Computed values

Hf5ZrN6 (C2/m), O-on-N substitution (O_N) (site 2 of 2), 5.56% O by DFT-PBEsol => N(E) within ~0.4 eV of EF 0.310 states/eV per atom
WGeSi (Amm2) by PW91 => N(E) within ~0.4 eV of EF 0.198 states/eV per atom
AgCuIn4 (I422), Ge substituting for In, 25% Ge by DFT (r2SCAN) => N(E) within ~0.4 eV of EF 0.306 states/eV per atom
Fe3Ge (Pm-3m) by DFT-PBE => N(E) within ~0.4 eV of EF 0.825 states/eV per atom, spin polarization near EF -46.68 %, largest local spin magnetic moment μ_spin 2.123 μB; vs expt.: ordered moment 2.2 μB (for Fe, by magnetisation measurements)